Calculated properties

SevenNet-l3i5 (machine-learned potential) predicts that alpha-SnO (P4/nmm) (remark: doubtful: it includes the strain energy of another functional's geometry) has an enthalpy of formation of -1.27 eV/atom. Experimentally, it has a formation enthalpy of -285.8 kJ/mol, or -1.481 eV/atom (298 K, Barin thermochemical tables).
optB88-vdW predicts that Pb2Ge2S3Te3 (Cm, No. 8) (remark: doubtful: it includes the strain energy of another functional's geometry) has an enthalpy of formation of -0.16 eV/atom.
r2SCAN gives SrPbRu2O6 (I-42m, No. 121) (remark: doubtful: it includes the strain energy of another functional's geometry) an enthalpy of formation of -1.58 eV/atom.
LDA predicts that a freestanding sheet of NbSnPtSe6 (remark: doubtful: it includes the strain energy of another functional's geometry) has an enthalpy of formation of -0.40 eV/atom.
r2SCAN predicts that HfO2 (C2/m) has an enthalpy of formation of -3.85 eV/atom. In experiments on HfO2 (monoclinic, P21/c), the formation enthalpy is -1117.6 kJ/mol, or -3.861 eV/atom (298 K, combustion calorimetry).
r2SCAN+D4 gives Sb2SeTe2 (R3m, No. 160) (remark: doubtful: it includes the strain energy of another functional's geometry) an enthalpy of formation of -0.15 eV/atom.
LDA gives CdHg2Zn5S8 (Pm, No. 6) an enthalpy of formation of -0.68 eV/atom.
r2SCAN+rVV10 gives Ti4C2Te3Se (Amm2, No. 38) (remark: doubtful: it includes the strain energy of another functional's geometry) an enthalpy of formation of -0.65 eV/atom.
PBEsol predicts that Al3BP4 (P-43m, No. 215) has an enthalpy of formation of -0.39 eV/atom.
PBEsol gives CoNi3B2 (Fmm2, No. 42) (remark: doubtful: it includes the strain energy of another functional's geometry) an enthalpy of formation of -0.37 eV/atom.
PET-OMAD-S (machine-learned potential) predicts that VMoC (I-4m2, No. 119) has an enthalpy of formation of -0.26 eV/atom.
PBEsol predicts that Sn3SiO8 (P2) has an enthalpy of formation of -1.92 eV/atom.
r2SCAN gives YAl4GaN6 (C2, No. 5) an enthalpy of formation of -1.17 eV/atom.
rSCAN predicts that In3GaScAlN6 (Cm, No. 8) (remark: doubtful: it includes the strain energy of another functional's geometry) has an enthalpy of formation of -0.68 eV/atom.
PBE+D3 gives MgZn3O4 (Cm, No. 8) (remark: doubtful: it includes the strain energy of another functional's geometry) an enthalpy of formation of -1.71 eV/atom.
revPBE predicts that K10Au2As3P (P3m1, No. 156) has an enthalpy of formation of -0.43 eV/atom.
SevenNet-l3i5 (machine-learned potential) predicts that SnSi3O8 (Immm, No. 71) has an enthalpy of formation of -2.24 eV/atom.
PBE+D3(BJ) gives TaMoS2Se2 (Cm) an enthalpy of formation of -0.91 eV/atom.
PBE predicts that WO3 (P4/nmm) has an enthalpy of formation of -2.16 eV/atom. Experiment gives WO3 (distorted ReO3 type) a formation enthalpy of -200 kcal/mol (298 K).
PW91 predicts that Mo2CuNiAl8 (P4/mmm) (remark: doubtful: it includes the strain energy of another functional's geometry) has an enthalpy of formation of -0.28 eV/atom.
rev-vdW-DF2 predicts that W4TeS3Se4 (Pm, No. 6) has an enthalpy of formation of -0.63 eV/atom.
LAK gives Mg2ZnCd3O6 (Cm, No. 8) (remark: doubtful: it includes the strain energy of another functional's geometry) an enthalpy of formation of -1.94 eV/atom.
LDA gives WMoSe2Te2 (P-6m2) an enthalpy of formation of -0.40 eV/atom.
LDA gives CaCu5-type YCo5 an enthalpy of formation of -0.08 eV/atom.